Simulation summary

USbTe [P4/nmm, tetragonal] / DFT-LDA / magnetization M: 0.83 μB per atom [expt.: saturation moment per atom = 0.6433 μB (2 K, vibrating-sample magnetometry)]